1. Cs2LiIrO6 (Fm-3m, cubic): DFT (PBEsol) average volume per atom 15 A^3/atom
2. titanium (Pm-3n, cubic): r2SCAN meta-GGA average volume per atom 18 A^3/atom; vs lab value: Ti (P63/mmc): volume 17.66 Å³/atom (diffraction)
3. KNdO2 (R-3m, rhombohedral), biaxially strained by +1% in the (10-10) plane: r2SCAN meta-GGA average volume per atom 18 A^3/atom
4. Mg4Sb2N (I4/mmm, tetragonal): r2SCAN meta-GGA average volume per atom 19 A^3/atom
5. CrB-type VB (Cmcm): r2SCAN meta-GGA average volume per atom 9 A^3/atom; vs lab value: volume 9.43 Å³/atom (diffraction)
6. AgMn2GaSe4 (I-42m, tetragonal): PET-OMat-S (machine-learned potential) (remark: not the ground state) average volume per atom 26 A^3/atom
7. Sr2Ti2Sb2OF2 (I4/mmm, tetragonal): SevenNet-0 (machine-learned potential) average volume per atom 20 A^3/atom
8. SbNS2F6 (C2/m, monoclinic), 2 GPa: PET-OMat-S+D3(BJ) (machine-learned potential) average volume per atom 15 A^3/atom